Formula, Symmetry, Case, expt., Method, Remark, Result
GeH2ClI, Pna21, -, -, r2SCAN+D3(BJ), -, volume 24 Å³ per atom
Al2RuCuCo4, Cmmm, -, -, DFT (LDA), -, density of states within about 0.2 eV of the Fermi level 1.221 states/eV per atom; spin polarisation near the Fermi level -47.42 %; largest spin moment on one atom 0.556 μB
CoLu, Cmcm, -, -, DFT-r2SCAN, -, volume 18 Å³ per atom
ZnMgLi2Na2Te4, Cm, "+3.6% strain along [010], no Poisson relaxation", -, DFT-r2SCAN, -, "hole mass (harmonic mean over directions) 0.597 m_e; energy relative to the unstrained cell 5.677 meV/atom; uniaxial stress, positive in tension 1.793 GPa"
HfZrTiSe6, Cm, -1% uniaxial strain along [100], -, rev-vdW-DF2, -, volume 24 Å³ per atom
CoRuZr2, R-3m, -, -, PET-OMat-S (machine-learned potential), not the ground state, volume 17 Å³ per atom
FeRuPt4Ni4, P4mm, -, -, DFT-HSE06, doubtful, volume 13 Å³ per atom
SmAg2Ge2, I4/mmm, -, -, DFT-r2SCAN, -, volume 21 Å³ per atom
Mo2AgLuO8, P-3m1, 15 GPa, "Mo2AgLuO8 (scheelite-type, I41/a) at ambient pressure: band gap 3.08 eV", N12-SX, -, theoretical band gap 3.9 eV
MnTe, F-43m, "+1.5% biaxial strain in the (111) plane, other dimensions held", -, MS-PBEl, -, net moment 2.5 μB per atom
Sn3VTi4, I4/mmm, -, -, PBEsol+SOC, -, net moment 0.0 μB per atom
tricopper antimonide, Pm-3m, -, -, DFT-HSE06, -, volume 15 Å³ per atom
Sr2CaBi2, Cmc21, -, -, DFT-HSE06, -, theoretical smallest direct gap 0.765 eV
Zr2Pt7, C2/m, -, -, EAM (force field), -, shear modulus (Hill average) 34.26 GPa; Young's modulus (Hill average) 96.78 GPa; Poisson's ratio (Hill average) 0.412; longitudinal speed of sound in a polycrystal 3.740 km/s; transverse speed of sound in a polycrystal 1.443 km/s; elastic Debye temperature 188.2 K
VMoO5, P4/n, -, volume 13.30 Å³/atom (diffraction), mBEEF, doubtful, volume 14 Å³ per atom
Sr3Al3Si2SbO14, P321, -1.5% biaxial strain in the (0001) plane, -, DFT-HSE06, -, theoretical band gap 6.1 eV
C3S8, P-1, 1.5 GPa, C3S8 (P-1) at ambient pressure: volume 20.98 Å³/atom (diffraction), PET-OMat-S+D3(BJ) (machine-learned potential), -, volume 18 Å³ per atom
Cu2MoCl6, R-3, -0.75% biaxial strain in the (0001) plane, -, DFT (LDA), -, net moment 0.2 μB per atom
AgYO2, P6_3/mmc, -, -, DFT-PBEsol, -, volume 16 Å³ per atom
cobalt(III) chloride, R-3, -, -, r2SCAN+rVV10, -, median energy of the optical transitions 4.000 eV; energy relative to the C2/m structure 0.65 meV/atom
36H-silicon carbide, -, (0001) in-plane biaxial strain of -0.5%, unstrained SiC (P3m1): volume 10.33 Å³/atom (diffraction), PET-OMAD-S+D3(BJ) (machine-learned potential), -, volume 10 Å³ per atom
MnOBr, Pmmn, -, -, rVV10, without LO-TO splitting, top optical phonon 589 cm⁻¹
ZrIn2Br2I4, C2/m, -, -, DFT-r2SCAN, -, mean electron mass 1.17 electron masses
RhW4MoTa6, Imm2, -, -, DFT-HSE06, -, theoretical band gap 0.0 eV